First-principles data

KScCd2F8 in Cm, -1.5% strain applied along the [010] axis / rev-vdW-DF2 / calculated smallest direct gap: 3.606 eV
Al3B3N5P in P-6m2 / rev-vdW-DF2 / calculated smallest direct gap: 0.216 eV
ordered CdS0.25Se0.5Te0.25 in P3m1 / AM05 (remark: doubtful: the gap is so narrow that the bands may be crossed or inverted) / calculated smallest direct gap: 0.041 eV
AsF5 in I4/m, biaxially strained by -0.5% in the (001) plane / HSE06@PBE / calculated smallest direct gap: 5.912 eV
Sb2Te3, atomically thin sheet / rSCAN / calculated smallest direct gap: 1.043 eV
Ba3ZrTi2O9 in P4/mmm, +4.5% shear strain between [110] and [001] / HSE06 / calculated smallest direct gap: 3.222 eV
PbZrO3 in I4/m / r2SCAN / calculated smallest direct gap: 2.760 eV
InGaZnO4 in R3m, uniaxially strained by -4.5% along [0001], zero transverse strain / r2SCAN / calculated smallest direct gap: 2.013 eV [expt.: unstrained InGaZnO4 (R-3m): band gap 3.5 eV (single crystal)]
ScPb2TaO6 in Amm2, biaxially strained by -1% in the (001) plane / HSE03 / calculated smallest direct gap: 3.749 eV
ordered Cd0.5Zn0.5Al2O4 in F-43m / PBE / calculated smallest direct gap: 3.110 eV
CdZnSSe in Pmc21, +1.2% uniaxial strain along [010] / PBE0@PBE / calculated smallest direct gap: 2.714 eV [expt.: Cd0.5Zn0.5S0.5Se0.5 (wurtzite, P63mc): band gap 2.43 eV (film, 300 K, optical transmission)]
ordered Cd0.25Zn0.75Se in P-43m, biaxially strained by -0.8% in the (001) plane / HSE06@PBE / calculated smallest direct gap: 2.031 eV [expt.: Cd0.25Zn0.75Se (alloy, F-43m): band gap 2.46 eV (film, 15 K, photoluminescence)]
Ta2O5 in Pmm2 / RPBE / calculated smallest direct gap: 2.640 eV [expt.: Ta2O5 (Amm2): band gap 4.0 eV (powder, diffuse reflectance)]
ScTaO4 in Cmc2_1 / r2SCANh / calculated smallest direct gap: 4.769 eV
AgNbO3 in C2/c / r2SCAN / calculated smallest direct gap: 2.689 eV [expt.: AgNbO3 (Pbcm): band gap 2.8 eV (polycrystal, UV-vis absorption)]
In2AlP3 in P3m1, on the lattice of In2AlAs3 / HSE06@PBE / calculated smallest direct gap: 1.266 eV